Task: estimate the DFT-PBEsol result for PbFCl-type LaSeF in P4/nmm.
Answer: theoretical energy gap 1.03 eV
Experimentally, it has a band gap of 2.2 eV.